Crystal  Space group  System  Functional  Remark  Result  experiment
RuBe2(10-10) surface  P63/mmc  film thickness 3.7 Å  HSE03  doubtful: it includes the strain energy of another functional's geometry  E_surf 3.06 J m⁻²  -
V3P(1 1 0) surface  I-4  film thickness 13.1 Å  HSE12s  -  electron work function 3.82 eV  -
AlTa3(0 0 1) surface  Cmcm  film thickness 4.7 Å  SevenNet-l3i5 (machine-learned potential)  -  E_surf 1.57 J m⁻²  -
Zn2Co5Fe(1 0 0) surface  I4/mmm  film thickness 3.9 Å  PET-OMat-S (machine-learned potential)  -  E_surf 1.84 J m⁻²  -
PdRa2O3  Immm  neutral V_O (next to 2 Pd), 30-atom supercell, referenced to the pure elements  HSE06 hybrid DFT  doubtful: it includes the strain energy of another functional's geometry  E_form 3.26 eV  -
Al3IrCa3Si2(10-10) surface  P-62m  film thickness 11.8 Å  r²SCAN+rVV10  -  E_surf 1.24 J m⁻²  -
Pt2Co5Rh3Ni6  C2  -  r2SCAN meta-GGA  -  formation energy from the elements -0.02 eV/atom  -
HgCdTe2(1 1 0) surface  I-42d  film thickness 6.9 Å  r²SCAN+D3(BJ)-ATM  -  electron affinity (EA) 3.83 eV  -
Ti3Hf2C2N3  Imm2  neutral Hf-on-Ti antisite (site 1 of 3), 50-atom cell  DFT (PBEsol)  -  electronic density of states near the Fermi level (within about 0.4 eV) 0.328 states/eV per atom  -
MoTiC  R3m  N_C (site 2 of 2), 1/8 substitution  MACE-MPA-0 (machine-learned potential)  -  substitutional energy -1.08 eV  -
famatinite-type Cu3AsSe4  -  Mo_As, 1/4 substitution  r²SCAN+SOC  -  electronic density of states near the Fermi level (within about 0.4 eV) 0.328 states/eV per atom  -
La2OS2  Cmc21  (010) surface, 22.9 Å film  DFT-LDA  -  ionization potential 4.91 eV  -
SrGeF  -  (11-20) film, about 8 Å thick (on the ordered crystal's own axes), with Si for the outermost Ge  HSEsol  -  ionization potential 3.48 eV  -
ScPt2Zn  I-4m2  (100) surface, 3.8 Å film  DFT-LDA  doubtful  electron work function 3.85 eV  -
MnCo2Al3  P4/mmm  -  r2SCAN meta-GGA  -  electronic density of states near the Fermi level (within about 0.4 eV) 0.403 states/eV per atom; spin polarization near E_F -29.90 %; largest on-site spin moment 2.502 μ_B  -
D019 Co3Mo  -  Al_Mo, 1/6 substitution  HISS  -  electronic density of states near the Fermi level (within about 0.4 eV) 0.296 states/eV per atom; spin polarization near E_F 7.25 %; total spin moment per cell 39.09 μ_B; largest on-site spin moment 2.315 μ_B  -
Hg2Cd4Se5Te  Cm  -  PET-MAD-S 1.6 (machine-learned potential)  -  formation energy from the elements -0.57 eV/atom  -
NbTa5Ti2  I4/mmm  neutral Nb_Ti, 32-atom supercell, referenced to the pure elements  DFT (PBEsol)  -  E_form -0.22 eV  -
Cu3Y3CdMg2  Amm2  -  OFR2  -  computed band gap 0.00 eV  -
Zn3Cs2S4  Ibam  neutral V_Zn (site 1 of 2), 36-atom supercell, referenced to the pure elements  HSE06 hybrid DFT  doubtful: it includes the strain energy of another functional's geometry  E_form 4.89 eV  -
In6Co  P4/mmm  Zn_In (site 1 of 3), 1/24 substitution  vdW-DF3-opt2  doubtful: it includes the strain energy of another functional's geometry  substitutional energy 0.20 eV  -
TiZr7O4  P3m1  -  r2SCAN meta-GGA  -  formation energy from the elements -1.93 eV/atom  -
NiTeS2  R-3m  neutral V_Te, 28-atom simulation cell  TASK  -  electronic density of states near the Fermi level (within about 0.4 eV) 0.585 states/eV per atom  -
RuSn4  Ccce  (110) surface, 11.0 Å film  optB86b-vdW  -  computed band gap 0.00 eV  -
Pd2RuSc3  P4/mmm  neutral V_Ru, 24-atom simulation cell  r2SCAN meta-GGA  -  electronic density of states near the Fermi level (within about 0.4 eV) 0.536 states/eV per atom  -
Ta2Se  P4/nmm  Fe substituting for Ta (14-fold site), 1 in 16  HSE06+D3(BJ)  -  electronic density of states near the Fermi level (within about 0.4 eV) 0.391 states/eV per atom; spin polarization near E_F 5.80 %; total spin moment per cell 4.058 μ_B; largest on-site spin moment 3.214 μ_B  -
α-SrGeP2O8  -  Si_P, 1/8 substitution  HSE06 hybrid DFT  -  computed largest energy gap near the Fermi level 4.572 eV; computed occupied-unoccupied gap 1.871 eV; total spin moment per cell 1 μ_B; largest on-site spin moment 0.705 μ_B  -
Ti2Hf2Pb4SeO11  P1  closely spaced impurity pair  DFT (PBEsol)  -  computed largest energy gap near the Fermi level 1.724 eV; computed occupied-unoccupied gap 1.724 eV  -
As10Te3  R-3m  neutral As vacancy (site 1 of 5), 52-atom cell  r²SCAN+D3(BJ)  -  mean radial shift ⟨Δr⟩ of the defect's first neighbours (negative if inward) 0.060 Å; max. displacement of host atoms 0.452 Å  -
rhombohedral Cr2Se3  -  -  r2SCAN meta-GGA  -  electronic density of states near the Fermi level (within about 0.4 eV) 0.161 states/eV per atom; spin polarization near E_F 87.10 %; largest on-site spin moment 3.237 μ_B  ordered moment 2.6 μB (for Cr, 6.5 K, quoted from the magnetic structure study of Adachi et al.)
β-Ni2P2O7(1 1 0) surface  -  film thickness 14.9 Å  r2SCAN meta-GGA  not the ground state  electron affinity (EA) 4.98 eV  -
Al5Ag4(1 0 0) surface  I4/mmm  film thickness 17.1 Å  r2SCAN meta-GGA  -  electron work function 4.24 eV  -